{"compound": "SrCaPd2Ga2", "space_group": "P-3m1", "method": "MACE-MPA-0 (machine-learned potential)", "volume per atom [Å^3/atom]": 23.2}
{"compound": "ordered AgInSe0.5S1.5", "space_group": "C2, No. 5", "system": "(001)-plane biaxial strain: +0.5%", "method": "SevenNet-l3i5 (machine-learned potential)", "volume per atom [Å^3/atom]": 26.3}
{"compound": "TiPdAu", "space_group": "I4mm, No. 107", "system": "(110)-plane biaxial strain: -1.5%", "method": "vdW-DF-cx", "volume per atom [Å^3/atom]": 15.4}
{"compound": "HfV2Ga4", "space_group": "I4/mmm, No. 139", "method": "PBEsol", "volume per atom [Å^3/atom]": 14.9}
{"compound": "Ag3In", "space_group": "Pmm2, No. 25", "method": "MS-B86bl", "volume per atom [Å^3/atom]": 18.3, "measured": "Ag3In (Pm-3m): volume = 17.79 Å³/atom (diffraction)"}
{"compound": "RbLi2ScP2", "space_group": "P-3m1, No. 164", "method": "MACE-MPA-0 (machine-learned potential)", "volume per atom [Å^3/atom]": 21.4}
{"compound": "NaAgZnSnS4", "space_group": "I-4, No. 82", "method": "PBEsol", "volume per atom [Å^3/atom]": 23.2}
{"compound": "AlB3As4", "space_group": "R3m, No. 160", "system": "at 5 GPa", "method": "AM05", "volume per atom [Å^3/atom]": 15.0}
{"compound": "Ga4NPSbAs", "space_group": "I-4, No. 82", "method": "M06-SX", "volume per atom [Å^3/atom]": 19.6}
{"compound": "MgInAlTe4", "space_group": "I-4, No. 82", "system": "uniaxial [100] strain of +1%", "method": "PET-OMat-S (machine-learned potential)", "volume per atom [Å^3/atom]": 35.1}
{"compound": "Nb3Mo3AgAl", "space_group": "R3", "method": "PBEsol", "volume per atom [Å^3/atom]": 16.2}
{"compound": "4H-silicon carbide", "method": "LDA", "volume per atom [Å^3/atom]": 10.2, "measured": "SiC (24-layer polytype, R3m): volume = 10.37 Å³/atom (diffraction)"}
{"compound": "PtSi", "space_group": "P4/nmm", "method": "LDA", "volume per atom [Å^3/atom]": 14.2, "measured": "PtSi (Pnma): volume = 14.79 Å³/atom (diffraction)"}
{"compound": "Ca3TaN3", "space_group": "Cmcm", "method": "PBEsol", "volume per atom [Å^3/atom]": 16.7}
{"compound": "Ba3InO", "space_group": "Pm-3m, No. 221", "method": "r2SCAN", "volume per atom [Å^3/atom]": 33.4}
{"compound": "ordered Ga0.5Al0.5As", "space_group": "P3m1, No. 156", "system": "(0001)-plane biaxial strain: +1%", "method": "r2SCAN", "volume per atom [Å^3/atom]": 23.2}
{"compound": "tetragonal lanthanum vanadate", "space_group": "I4_1/amd, No. 141", "method": "r2SCAN", "volume per atom [Å^3/atom]": 15.2, "measured": "LaVO4 (P21/c): volume = 13.90 Å³/atom (293 K, diffraction)"}
{"compound": "Zr3Ta2AlC2", "space_group": "P3m1, No. 156", "method": "r2SCAN", "volume per atom [Å^3/atom]": 16.6}
{"compound": "Li3NbSe3Te", "space_group": "R3m, No. 160", "method": "PBEsol", "volume per atom [Å^3/atom]": 30.8}
{"compound": "ZnPt5", "space_group": "C2/m", "method": "PBEsol", "volume per atom [Å^3/atom]": 14.7}
{"compound": "ordered Al0.25In0.75P0.75Sb0.25", "space_group": "Pm, No. 6", "method": "r2SCAN", "volume per atom [Å^3/atom]": 26.4}
{"compound": "V2Te", "space_group": "P4/nmm, No. 129", "method": "LDA", "volume per atom [Å^3/atom]": 17.5}
{"compound": "rhombohedral barium bismuthate", "space_group": "R-3, No. 148", "method": "PET-OMat-S (machine-learned potential)", "volume per atom [Å^3/atom]": 17.2, "measured": "volume = 16.58 Å³/atom (diffraction)"}
{"compound": "MgGeAs2 (magnesium germanium arsenide)", "space_group": "I-42d, No. 122", "system": "at 1.5 GPa", "method": "Hartree-Fock+SOC", "volume per atom [Å^3/atom]": 24.9}